CrTaO$_4$ (100) surface (Pmn2$_1$, no. 31), d$_{slab}$ = 9.1 Å | DFT-PBEsol | mean distance to the nearest neighbour: 1.837 Å | distance between the film's outermost nuclei: 9.701 Å | shortest distance between two atoms: 1.730 Å
Ti$_3$NbSi$_8$ (Amm2, no. 38) | DFT-PBE | density of states within about 0.4 eV of the Fermi level: 0.332 states/eV per atom
γ-LiAlO$_2$ (001) surface, d$_{slab}$ = 6.3 Å | revTPSS | ionization potential: 6.35 eV
ordered Mg$_{0.75}$Cd$_{0.25}$ (111) surface (Pm$\bar{3}$m, no. 221), d$_{slab}$ = 7.6 Å | MACE-MPA-0 (machine-learned potential) | surface energy: 0.53 J/m2
ReMo$_2$O$_9$ (P$\bar{3}$m1, no. 164) | DFT (r2SCAN) | density: 5.338 g/cm³ | mean distance to the nearest neighbour: 1.877 Å | lattice constant a: 5.351 Å | lattice constant c: 6.550 Å | mean distance from Mo to its 6 nearest neighbours: 1.901 Å
Ca$_2$PbO$_4$ (Pbam, no. 55), Cu$_{i}^{0}$ center, 28-atom host supercell | DFT (r2SCAN) | calculated widest gap near the Fermi level: 0.625 eV | calculated gap between filled and empty levels: 0.000 eV [experimental value: Ca2PbO4 (Pbam): optical gap = 2.94 eV (from a Tauc plot, at an unstated temperature, by diffuse reflectance, on a powder)]
hcp Ag, H$_{i}^{0}$ center, 36-atom host supercell | DFT-PBEsol | largest shift of a host atom: 0.036 Å
SrAg$_2$AlSb (100) surface (I4mm, no. 107), d$_{slab}$ = 6.7 Å | DFT-PBE | work function: 3.16 eV
YScPb (I4/mmm), (100) surface, 9.0 Å film | DFT-PBE | mean distance to the nearest neighbour: 3.138 Å | distance between the film's outermost nuclei: 6.936 Å | shortest distance between two atoms: 3.089 Å
ordered Hg$_{0.25}$Mg$_{0.75}$S$_{0.75}$Se$_{0.25}$ (11$\bar{2}$0) surface (P3m1, no. 156), d$_{slab}$ = 6.2 Å | DFT-PBE | calculated band gap: 2.11 eV
FeCoB (110) surface (Fmmm, no. 69), d$_{slab}$ = 7.1 Å | PW91 | magnetic moment: 1.02 μB/atom
TiSiC$_2$ (P3m1, no. 156), Sc$_{Ti}$ center (site 2 of 3), 1/9 substitution | DFT-PBE (remark: doubtful) | net spin moment of the cell: 0.380 μB | largest spin moment on one atom: 0.044 μB
ordered HfTi$_{0.5}$Zr$_{1.5}$N$_2$ (Cm, no. 8) | PET-OMat-S (machine-learned potential) | formation energy: -1.43 eV/atom
Sc$_2$BiAlO$_6$ (R3, no. 146) | r2SCANh | calculated band gap: 3.60 eV
TiMoS$_3$Se (P3m1, no. 156), Se$_{Mo}^{0}$ center, 24-atom host supercell | GFN1-xTB (tight binding) (remark: doubtful: it relaxed to a cell whose proportions differ from the given one's by over 8%) | density of states within about 0.4 eV of the Fermi level: 0.544 states/eV per atom
ordered WSe$_{1.75}$S$_{0.25}$ (R3m, no. 160), two-dimensional (2D) nanosheet, number of layers: 1 | PBE+D3(BJ) | cleavage energy: 0.57 J/m2